lead cadmium sulfide PbCd₄S₅ in No. 139 / N12 / volume 21 Å³/atom
palladium telluride PdTe in No. 225, (001)-plane biaxial strain: +1.5% / WC / volume 21 Å³/atom [observed: unstrained PdTe (P63/mmc): volume 21.17 Å³/atom (diffraction)]
tantalum niobium molybdenum phosphide Ta₂Nb₂MoP₅ in No. 187, ordered, space group P-6m2, 0% unlike pairs / DFT-PBEsol / volume 15 Å³/atom
Ta6Mo in I4/mmm, at 3 GPa / OFR2 / volume 17 Å³/atom
NbMoWSSe5 in Cm, +1.2% biaxial strain in the (001) plane / r2SCAN+D3(BJ) / volume 21 Å³/atom
ordered AlAs₀.₃₇₅Sb₀.₆₂₅ in No. 160, ordered, space group R3m, 25% unlike pairs / DFT (r2SCAN) / volume 27 Å³/atom
intermetallic CaLaAg₂Pb₂ in No. 164 / hybrid DFT (HSE06) / volume 27 Å³/atom
FeAlSn in I4mm / DFT-PBEsol / volume 15 Å³/atom
TlBa₂PCl₂ in No. 187, (0001)-plane biaxial strain: +1.5% / MACE-MPA-0 (machine-learned potential) / volume 37 Å³/atom
cubic perovskite SrSiO₃, (001)-plane biaxial strain: -0.5% / hybrid DFT (HSE06) / volume 10 Å³/atom [observed: unstrained SrSiO3 (C2/c): volume 14.87 Å³/atom (293 K, diffraction)]
C₈H₁₂O₄ in No. 2, at 2 gigapascals / r2SCAN+D3(BJ)-ATM / volume 7 Å³/atom [observed: C8H12O4 (P-1) at ambient pressure: volume 8.54 Å³/atom (298 K, diffraction)]
ordered Zr₀.₅Ti₀.₅O₂ in No. 47, uniaxial [010] strain of -1.2% / DFT (r2SCAN) / volume 12 Å³/atom
intermetallic NbIr in No. 51 / DFT-PBEsol / volume 16 Å³/atom [observed: NbIr (P4/mmm): volume 15.67 Å³/atom (diffraction)]
C₃H₆Cl₆Si₃ in No. 2 / r2SCAN+D3(BJ) / volume 17 Å³/atom [observed: volume 17.37 Å³/atom (293 K, diffraction)]
intermetallic VAg₄ in No. 12 / PET-OMat-S (machine-learned potential) / volume 17 Å³/atom
Pb2ZrO2Se2 in I4/mmm / hybrid DFT (HSE06) / volume 20 Å³/atom
Nb6PdGa in R-3 / MACE-MPA-0 (machine-learned potential) / volume 18 Å³/atom
Sb₃Al₅N₇P in No. 156 / DFT-PBEsol / volume 14 Å³/atom
Ge₄Sn₂SeTe₅ in No. 156 / MACE-MPA-0 (machine-learned potential) / volume 29 Å³/atom
ordered Hf₀.₇₅Ti₀.₂₅RhSi in No. 6 / PET-OMat-S (machine-learned potential) / volume 16 Å³/atom
ordered Cd₀.₇₅Zn₀.₂₅S₀.₇₅Se₀.₂₅ in No. 123 / DFT-PBEsol / volume 20 Å³/atom
magnesium lead zinc sulfide Mg₃PbZn₂S₆ in No. 1 / PET-OMAD-S (machine-learned potential) / volume 22 Å³/atom
CBr₄ in No. 121, at 3 gigapascals / PET-OMAD-S+D3(BJ) (machine-learned potential) / volume 23 Å³/atom [observed: CBr4 (C2/c) at ambient pressure: volume 31.88 Å³/atom (diffraction)]
Sr2FeTaO6 in P4/mmm, +2% biaxial strain in the (001) plane / PET-OMat-S (machine-learned potential) / volume 13 Å³/atom [observed: unstrained Sr2FeTaO6 (P21/c): volume 12.57 Å³/atom (diffraction)]